Calculated properties

Crystal; Symmetry; Case; Theory; Remark; Result; experiment
Ni5Co; P4/mmm, tetragonal; +1.6% uniaxial deformation along [110]; MACE-MPA-0 (machine-learned potential); without LO-TO splitting; maximum zone-center phonon frequency (no LO-TO splitting) 264 cm⁻¹; -
InWTi2; P4/mmm, tetragonal; -; GGA-PBEsol; -; "lattice parameter along the a axis 3.265 Å; cell parameter along the c axis 6.373 Å; volumetric mass density 9.639 g/cm³; ⟨dNN⟩ 2.758 Å"; -
AuSr2As; R-3m, rhombohedral; -; MACE-MPA-0 (machine-learned potential); -; "C44 17.68 GPa; ν (Hill average) 0.321; longitudinal sound velocity vl (polycrystalline) 2.917 km/s; transverse acoustic velocity vT in polycrystalline form 1.497 km/s; θD from elastic constants 156.0 K"; -
YGaI4; C2/m; -; HSE06; -; calculated lowest direct bandgap 1.872 eV; -
AgCa2LiBr6; R3, rhombohedral; -; PET-MAD-S 1.6 (machine-learned potential); -; wavenumber of the lowest-lying optical phonon at the Brillouin zone centre (negative if imaginary) 49.48 cm⁻¹; -
cubic SnRuMn2; F-43m, cubic; -; r²SCAN; -; magnetic moment per atom 2.00 μB/atom; -
AlGa4N5; I-4, tetragonal; -; HSE06; -; calculated bandgap 3.50 eV; Al0.2Ga0.8N (alloy, wurtzite, P63mc): band gap 3.88 eV (film, 295 K, optical transmission)
InGa2Al2As5; Imm2; -; MN12-SX; -; calculated bandgap 1.37 eV; -